Simulation summary

According to PBE, TaWMo$_2$P$_4$ in Cm has a formation energy from the elements of -0.66 eV/atom.
In the lab, unstrained TiSe2 (1T, normal state (1x1x1), P-3m1) shows a band gap of 0.08 eV (300 K, ARPES). At the PBE+D3(BJ) level, 1T-TiSe2 in P-3m1 (+0.5% biaxial strain in the (0001) plane) shows a calculated band gap of 0.00 eV.